With HSE06, we obtain for ordered AgInS$_{1.5}$Te$_{0.5}$ in No. 5 a theoretical widest DOS gap near the Fermi level E$_F$ of 1.338 eV and a theoretical HOMO-LUMO gap of 1.338 eV.

With r2SCAN, we obtain for LiAlTe2 in I-42d a theoretical widest DOS gap near the Fermi level E$_F$ of 2.783 eV and a theoretical HOMO-LUMO gap of 2.783 eV.

Calculations on sulfur substituting for antimony (S$_{\mathrm{Sb}}$) (site 5 of 7) in Ga$_5$In$_2$Sb$_7$ in No. 1 (1 out of 14) with HSE06 yield a theoretical widest DOS gap near the Fermi level E$_F$ of 0.223 eV and a theoretical HOMO-LUMO gap of 0.000 eV.

With HSE06, we obtain for Cl substituting for S (10-fold site) in Sr2Bi2O2S3 in C2/m (1 in 9) a theoretical widest DOS gap near the Fermi level E$_F$ of 1.920 eV and a theoretical HOMO-LUMO gap of 0.000 eV.

In experiments on undoped MgSiO3 (enstatite, Pbca), the band gap is 8.8 eV (300 K, normal-incidence specular reflectance). Calculations on carbon substituting for oxygen (C$_{\mathrm{O}}$) in akimotoite (MgSiO$_3$) (1 out of 42) with HSE06 yield a theoretical widest DOS gap near the Fermi level E$_F$ of 3.006 eV, a theoretical HOMO-LUMO gap of 3.006 eV, a total magnetic moment per cell of 2 Bohr magnetons and a max. atomic spin moment m$_s$ of 0.972 Bohr magnetons.

With AM05, we obtain for ordered Mg$_{0.25}$Cd$_{0.75}$S$_{0.25}$Te$_{0.75}$ in No. 156 a theoretical widest DOS gap near the Fermi level E$_F$ of 0.816 eV and a theoretical HOMO-LUMO gap of 0.816 eV.

Experiment gives undoped InBr (Cmcm) a band gap of 2.13 eV (single crystal, 2 K, wavelength-modulated absorption). Calculations on lead substituting for indium (Pb$_{\mathrm{In}}$) in InBr in No. 63 (1 out of 12) with PBEsol yield a theoretical widest DOS gap near the Fermi level E$_F$ of 0.431 eV and a theoretical HOMO-LUMO gap of 0.000 eV.

With HSE06, we obtain for sulfur substituting for arsenic (S$_{\mathrm{As}}$) in Al$_6$P$_5$As in No. 21 (1 out of 6) a theoretical widest DOS gap near the Fermi level E$_F$ of 2.069 eV and a theoretical HOMO-LUMO gap of 0.000 eV.